formula  space group  system  method  remark  result  experimental value
Ti5Tc2Zn  P4/mmm  -  anisotropic Eliashberg theory in PBEsol  -  superconducting transition temperature from anisotropic Eliashberg theory 6.6 K  -
BiTiSbO6  P312  -  DFT-r2SCAN  -  ρ 6.70 g/cm3; decomposition energy (negative if stable) 27 meV/atom; atomisation energy per atom 5.04 eV atom⁻¹  -
K2BaNi2P2  C2/m  -  r²SCAN+rVV10  -  ρ 3.98 g/cm3; decomposition energy (negative if stable) 109 meV/atom; atomisation energy per atom 3.57 eV atom⁻¹; DOS at the Fermi level 0.36 per eV per atom  -
CuWO2(AsO4)  Pnma  -  DFT-r2SCAN  -  formation energy per atom -1.58 eV atom⁻¹  -
NdCdOBr3  R-3m  -  r²SCAN+rVV10  4f moments left out  net magnetization 0.00 Bohr magnetons per atom  -
CsRb2Ag3Bi2  R3m  element: Rb  r²SCAN, harmonic  -  one-dimensional root-mean-square displacement of rubidium at 298 K from r2SCAN 0.239 angstrom  -
K2PtP2  Cmcm  -  r²SCAN+rVV10  -  ρ 4.17 g/cm3; decomposition energy (negative if stable) 272 meV/atom; atomisation energy per atom 3.40 eV atom⁻¹; DOS at the Fermi level 0.38 per eV per atom  -
Ba2Ni2S  P63/mmc  -  DFT-r2SCAN  -  net magnetization 0.00 Bohr magnetons per atom  -
Cu3TiTe4  P-43m  -  r²SCAN+rVV10  -  V/N 25.2 Å^3/atom  -
BaSbSe2I  P212121  -  DD-r²SCANH with spin-orbit coupling  -  lowest direct band-to-band transition energy minus band gap in DD-r2SCANH 0.60 eV  -
AgAu3Se2  R-3m  -  r²SCAN+rVV10  -  V/N 23.9 Å^3/atom  -
TlScGa2O6  Cm  -  DFT-HSE06  -  formation energy per atom -2.04 eV atom⁻¹  -
RbCuO  I4/mmm  -  r²SCAN+rVV10  -  ν (strongest Raman line) 119 cm^-1; Raman efficiency of the most intense line above 50 cm⁻¹ 373.6 10⁻⁹ per cm and steradian; total Raman scattering efficiency above 50 cm⁻¹ (excluding LO modes) 1132.1 10⁻⁹ per cm and steradian; integrated intensity of the dominant Raman line normalised to the sum over all lines above 50 cm⁻¹ (LO lines excluded) 33 %; maximum phonon frequency ω_max at the Gamma point (no NAC) 614 cm^-1  -
MgTiN2  Pmmn  -  DFT-r2SCAN  or more  heaviest principal electron mass 50 m0  -
NaB2AsO6  R-3  -  DFT-r2SCAN  -  net magnetization 0.00 Bohr magnetons per atom  -
ZrBe  Pm-3m  -  DFT-r2SCAN  -  net magnetization 0.00 Bohr magnetons per atom  -
GaAl4Sb5O20  C2/m  -  DFT-r2SCAN  -  largest principal effective mass of holes 1.80 m0; VB1–VB2 splitting at the VBM 0.68 eV; minimum CB to CB+1 separation ΔE_min around the CBM 1.98 eV; minimum splitting between the top two valence bands near the VBM 0.45 eV; energy separation between the CBM and the opposite-spin conduction band edge 0.00 eV; absolute VBM offset between spin channels 0.00 eV  -
CaMgAg2  Fm-3m  -  phonons alone in r²SCAN, at 300 K  -  electron mean free path λ at 300 K (r2SCAN) 7.4 nm  -
NbBe2B2  I4/mmm  compare: mixture  RPBE  -  GGA-RPBE atomic volume 8.85 Å^3/atom; RPBE formation energy -0.429 eV atom⁻¹  -
GaGe3Si6  I-4m2  -  DFT-r2SCAN  -  net magnetization 0.00 Bohr magnetons per atom  -
B2 ScAl  Pm-3m  -  DFT-PBEsol  -  calculated Eg 0.00 eV  -
In2ONCl  R-3m  -  r²SCAN+rVV10  -  formation energy per atom -1.03 eV atom⁻¹  -
InSn  Pmmm  -  DFT-r2SCAN  -  ρel-ph (T = 300 K, lowest-resistivity direction) 14.67 uOhm cm; ratio of the resistivity along the least conductive direction to that along the most conductive 1.16; phonon-limited resistivity at 77 K from the Ziman formula (r2SCAN) 3.60 uOhm cm; temperature coefficient of the phonon-limited resistivity at 300 K in r2SCAN 0.34 % per K; r2SCAN Drude scattering time τ at 300 K 3.7 fs; unscreened plasma frequency ωp from the r²SCAN functional 9.06 eV  -
CsLaS2  R-3m  -  DFT-r2SCAN  -  calculated Eg^dir 3.02 eV  -
beta-NaS  -  -  r²SCAN+rVV10  -  formation energy per atom -1.02 eV atom⁻¹  formation enthalpy -398 kJ/mol for Na2S2, or -1.03 eV/atom (powder, 298.15 K, experimental value quoted from the National Bureau of Standards tables)
CaAl2Si2  P-3m1  -  DFT-PBEsol  -  intrinsic resistivity at 300 K 37.3 uOhm cm  -
Sr2NH  R-3m  -  r²SCAN+rVV10  -  pressure coefficient of the mean refractive index 15.56 10⁻³ per GPa; maximum stress-optic coefficient 13 per TPa; maximum acousto-optic figure of merit M2 for longitudinal waves 22.76 10⁻¹⁵ s³/kg; highest value of the Brillouin figure n⁷p²/(ρv) 718 10⁻⁹ m² s/kg  -
Ge2O3Te  Ima2  -  DFT-r2SCAN  -  ρ 3.98 g/cm3; decomposition energy (negative if stable) 113 meV/atom; atomisation energy per atom 4.35 eV atom⁻¹  -
RbCrO2  R-3m  -  r²SCAN+U+rVV10  -  minimum splitting between the top two valence bands near the VBM 0.46 eV; hole effective mass in the lightest direction 3.21 m0; largest principal effective mass of holes 10.27 m0; VB1–VB2 splitting at the VBM 0.84 eV  -
Cs3Ta3O6(BO3)2  P31m  -  DFT-r2SCAN  -  calculated Eg 3.41 eV  -
TiIn12N2  P-3m1  -  r²SCAN+rVV10  -  net magnetization 0.00 Bohr magnetons per atom  -
NaPbLaCl6  P3  -  r²SCAN+rVV10  -  V/N 24.3 Å^3/atom  -